Simulation summary

| crystal | symmetry | case | lab value | method | remark | volume per atom [Å³/atom] |
|---|---|---|---|---|---|---|
| ilmenite-type MgGeO3 | R-3 | at 4 GPa | MgGeO3 (R-3) at ambient pressure: volume = 9.67 Å³/atom (diffraction) | LDA | - | 9.3 |
| B1 scandium antimonide | - | at 1.5 GPa | ScSb (Fm-3m) at ambient pressure: volume = 25.14 Å³/atom (diffraction) | MACE-MPA-0 (machine-learned potential) | - | 25.0 |
| NaAsCO | R3m | - | - | r²SCAN | doubtful | 29.0 |
| Al2NP | Pmc2_1 | - | - | PBEsol | - | 14.7 |